First-principles data

Crystal, Space group, Case, Functional, Remark, Result, lab value
BaCu2O2, I41/amd, "(001) surface, ending in half a plane of Ba over O, from the bulk band edges", DFT (r2SCAN), -, ionization potential 3.17 eV, -
Sb2S3, P-1, "Cl on S's site, site 2i at 0.06 0.09 0.38", hybrid DFT (HSE06), further charges may be stable, transition level above valence band (+1/-1) 1.59 eV; transition level below conduction band (+1/-1) 0.85 eV, -
BGO (BGO), -, -, DFT (r2SCAN), -, volume 15.4 Å³ per atom, volume 15.34 Å³/atom (diffraction)
TmAcWO6, P312, Tm on Ac's site, r2SCAN with HSE06 band edges, -, emission width at 300 K (electron capture at charge +1) 0.72 eV, -
diamond cubic Si, Fd-3m, Pt on Si's site next to interstitial Na, DFT (r2SCAN), -, binding energy (positive if they attract) (Pt_Si(+1) + Na_i(+1) → Pt_Si–Na_i(+2)) -0.07 eV; binding energy (positive if they attract) (Pt_Si(0) + Na_i(+1) → Pt_Si–Na_i(+1)) 0.25 eV; binding energy (positive if they attract) (Pt_Si(-1) + Na_i(+1) → Pt_Si–Na_i(0)) 0.52 eV, -
Sr4HfO6(02-21) surface, #167, "O-terminated, with Sr2O (out of Sr2O2) and O beneath, from the bulk band edges", DFT (r2SCAN), -, electron affinity 0.30 eV, -
HfZr3O8, I-42m, "Cl on O's site, site 8i at 0.25 0.25 0.85", r2SCAN with HSE06 band edges, -, zero phonon line (hole capture at charge -1) 4.79 eV; relaxation energy (hole capture at charge -1) 0.77 eV; mean phonon energy (hole capture at charge -1) 56 meV; lower bound on the Huang Rhys factor (hole capture at charge -1) 13.7; classical barrier to nonradiative capture (hole capture at charge -1) 5.24 eV; emission peak if radiative (hole capture at charge -1) 4.02 eV, -
delta-GaSe, P63mc, "(0001) surface, ending in Se over Ga, from the bulk band edges", hybrid DFT (HSE06), -, ionization potential 5.49 eV, GaSe (phase not stated): ionisation energy 5.4 eV